{"compound": "VCrTe3", "space_group": "R-3, rhombohedral", "method": "PET-OMat-S (machine-learned potential)", "VRH shear modulus G [GPa]": 23.30, "VRH Young's modulus [GPa]": 60.20, "elastic modulus C11 [GPa]": 78.24, "elastic modulus C12 [GPa]": 41.75, "elastic modulus C13 [GPa]": 29.87, "elastic modulus C33 [GPa]": 75.42}
{"compound": "HfPtGe2 (100)", "space_group": "Pmn2_1, orthorhombic", "system": "5.7 Å thick", "method": "AM05", "remark": "doubtful", "electronic density of states near the Fermi level (within about 0.2 eV) [states/eV per atom]": 0.296}
{"compound": "ZnO", "space_group": "F-43m", "system": "(110) surface, 8.1 Å film", "method": "r2SCAN", "surface energy [J/m^2]": 1.16}
{"compound": "TaW2", "space_group": "Fmmm, orthorhombic", "method": "LDA", "electronic density of states near the Fermi level (within about 0.2 eV) [states/eV per atom]": 0.441, "avg. Fermi velocity vF [10⁵ m/s]": 8.123}
{"compound": "In2GaSb3", "space_group": "Pm", "method": "r2SCAN", "a [Å]": 7.880, "b-axis lattice constant [Å]": 4.533, "lattice parameter c [Å]": 11.12}
{"compound": "Ge3Si3N8", "space_group": "Pm, monoclinic", "method": "SevenNet-l3i5 (machine-learned potential)", "mean atomic volume [Å³/atom]": 11.6}
{"compound": "diamond-cubic Ge", "space_group": "Fd-3m", "system": "(110) surface, 4.0 Å film, hydrogen-capped", "method": "PBEsol", "ionization energy [eV]": 4.89}
{"compound": "Ga3NPAs (11-20)", "space_group": "P3m1, trigonal", "system": "7.5 Å thick", "method": "PBE", "surface energy [J/m^2]": 0.30}
{"compound": "vulcanite CuTe", "system": "two-dimensional crystal, N = 2 layers", "method": "r²SCAN+D3(BJ)", "work function φ [eV]": 4.68}
{"compound": "γ-GaSe", "space_group": "R3m, rhombohedral", "system": "two-dimensional crystal, N = 4 layers", "method": "PBE+D3(BJ)", "remark": "doubtful", "ionization energy [eV]": 5.17, "measured": "GaSe (P-6m2): ionisation energy = 5.4 eV (ultraviolet photoemission in ultrahigh vacuum)"}
{"compound": "NiAg (10-10)", "space_group": "R-3m, rhombohedral", "system": "6.2 Å thick", "method": "PBEsol", "remark": "doubtful", "electronic density of states near the Fermi level (within about 0.2 eV) [states/eV per atom]": 1.354}
{"compound": "In3GaSe3S", "space_group": "P3m1", "system": "Pb substituting for In (site 1 of 3), under +3% of biaxial strain in the (0001) plane (on the ordered crystal's own axes), 1 in 12", "method": "PBE+D3", "remark": "doubtful: the moment doesn't fit the electron count, so bands are partly filled on this k-mesh", "total magnetic moment per cell [Bohr magnetons]": 0.666, "largest atomic spin magnetic moment [Bohr magnetons]": 0.163}